DFT results

Compound & Space group & System & lab value & Functional & Remark & Result \\
\hline
KNa3Ga6 & I4mm, No. 107 & - & - & DFT-r2SCAN & - & highest zone-centre vibration of the computed cell 311.0 cm⁻¹ \\
CuO & P42/mmc & (101) surface, 7.6 Å film & - & DFT-PBEsol & - & density of states within about 0.2 eV of the Fermi level 0.693 states/eV per atom \\
MoSSe & P-3m1, No. 164 & nanosheet, 5 ML & - & optB88-vdW & - & computed smallest direct gap 1.605 eV \\
monoclinic caustic soda & - & (010)-oriented surface, film 5.1 angstroms in thickness & - & DFT-PBEsol & - & ionization potential 4.24 eV \\
cadmium monosulfide (CdS) & I-4m2, No. 119 & neutral Cd vacancy, +2% biaxial (001) strain, 32-atom supercell, Cd-rich conditions & - & MACE-MPA-0 (machine-learned potential) & - & formation energy 2.63 eV \\
Li2AgBr3 & C2/m, No. 12 & (010)-oriented surface, film 18.0 angstroms in thickness & - & DFT-PBE & - & electron affinity 3.30 eV \\
LiTiO2 & P4/mmm, No. 123 & N substitutional on O (next to 4 Li and 2 Ti), 1 in every 16 substituted & - & SevenNet-l3i5 (machine-learned potential) & - & substitution energy 2.90 eV \\
carborundum (SiC) & Imm2, No. 44 & - & SiC (24-layer polytype, R3m): volume = 10.37 Å³/atom (diffraction) & GFN1-xTB (tight binding) & - & volume 11.6 Å³/atom \\
2H-SiGe & - & neutral Si vacancy, supercell of 36 atoms, under germanium-rich conditions & - & DFT-PBE & - & formation energy 2.42 eV \\
SrCaOsH6 & F-43m, No. 216 & - & - & DFT-PBEsol & - & electron effective mass 0.70 m_e \\
CrGeTe2 & P-3m1, No. 164 & (10-10)-oriented surface, film 3.6 angstroms in thickness & - & DFT-PBE & - & computed band gap 0.00 eV \\
anhydrous magnesium chloride (MgCl2) & Pmma, No. 51 & - & MgCl2 (R-3m): band gap = 9.2 eV & DFT (LDA) & - & computed smallest direct gap 4.071 eV \\
TiTaGe2Si2 & C2, No. 5 & (100)-oriented surface, film 8.6 angstroms in thickness & - & DFT-PBE & - & density of states within about 0.2 eV of the Fermi level 0.564 states/eV per atom \\
TiW & Cmmm, No. 65 & (100)-oriented surface, film 9.4 angstroms in thickness & - & DFT-PBEsol & - & density of states within about 0.2 eV of the Fermi level 1.392 states/eV per atom \\
LuInO3 & C2/m & (100) surface, 17.5 Å film & - & DFT-PBE & - & surface energy 0.99 J/m2 \\
Hf4S4TeSe3 & - & nanosheet & - & DFT-PBEsol & - & electron affinity 5.00 eV \\
LaRhGe3 & I4mm, No. 107 & (100)-oriented surface, film 4.4 angstroms in thickness & - & DFT (LDA) & - & density of states within about 0.2 eV of the Fermi level 0.704 states/eV per atom \\
ZrSSe & P3m1, No. 156 & nanosheet, layer number N = 1 & - & r2SCAN+D3(BJ) & - & electron effective mass 0.47 m_e \\
In3P2As & I4/mmm, No. 139 & Pb substitutional on In (next to 4 As and 2 P), 6.67% Pb-doped & - & DFT-PBEsol & - & density of states within about 0.4 eV of the Fermi level 0.476 states/eV per atom \\
A15 trimolybdenum silicide & - & - & band gap = 0 eV (a metal, no gap) & DFT-r2SCAN & - & computed band gap 0.00 eV \\
Ca3Ag3As2P & P-62m, No. 189 & - & - & PET-MAD-S 1.6 (machine-learned potential) & - & shear modulus (Hill average) 39.77 GPa; Young's modulus (Hill average) 98.89 GPa; elastic constant C11 114.2 GPa; elastic constant C12 39.93 GPa; elastic constant C13 37.16 GPa; elastic constant C33 121.0 GPa \\
CaPb3I8 & P-3m1, No. 164 & nanosheet, 2 ML & - & PBE+D3(BJ) & - & mean distance to the nearest neighbour 3.177 Å; height between the outermost atoms 10.77 Å; mean spacing of the layers 6.966 Å \\
Na3CaYSe4 & P-43m, No. 215 & neutral antisite Ca on the Y sublattice, pure-element reservoirs, 36-atom supercell & - & rSCAN & doubtful: it includes the strain energy of another functional's geometry & formation energy 1.87 eV \\
InGaS2 & R3m & sheet, 3 layers & - & HSE06@PBE & - & computed smallest direct gap 1.948 eV \\